Simulation summary

With r²SCAN, we obtain for YbHgSn [P63mc, No. 186] (+2% biaxial strain in the (0001) plane) (remark: doubtful: two programs disagree under PBEsol) a lattice parameter a of 4.920 Å, a lattice parameter c of 7.550 Å and a (0001) out-of-plane strain of -1.455 %.
Calculations on Pd2B [Pnnm, No. 58] with r²SCAN yield a lattice parameter a of 4.711 Å, a unit-cell edge length b of 5.136 Å, a lattice parameter c of 3.146 Å, a calculated density of 9.758 g cm⁻³ and an average distance from each atom to its closest neighbor of 2.110 Å. When Pd2B (Pnnm) is measured, a = 4.692, b = 5.127, c = 3.11 Å (diffraction, on the paper's own axes) and the density is 9.93 g/cm³ (anti-CaCl2 type, calculated from lattice constants, X-ray).
With r²SCAN+rVV10, we obtain for 2H-WSe2 [P63/mmc] (+4.5% biaxial strain in the (0001) plane) a lowest q = 0 optical phonon frequency ν_opt (minus sign if imaginary) of 20.75 1/cm, a Tr(κL)/3 at 300 K of 30.29 W/mK, a κph(300 K) perpendicular to the c axis of 44.23 W/mK, a c-axis component of the lattice thermal conductivity tensor at 300 K of 2.417 W/mK and an average lattice thermal conductivity of the isotopically pure crystal at 300 K of 31.99 W/mK. In the lab, unstrained WSe2 (P63/mmc) shows a thermal conductivity of 2 W/(m K) (along c, bulk), a thermal conductivity of 40 W/(m K) (in the basal plane, 295 K, time-domain thermoreflectance) and a thermal conductivity of 2.2 W/(m K) (along c, 295 K, time-domain thermoreflectance).
With rSCAN, we obtain for Ta6AlSn [Pm-3, No. 200] a N(E) within ~0.2 eV of EF of 1.264 states/eV per atom.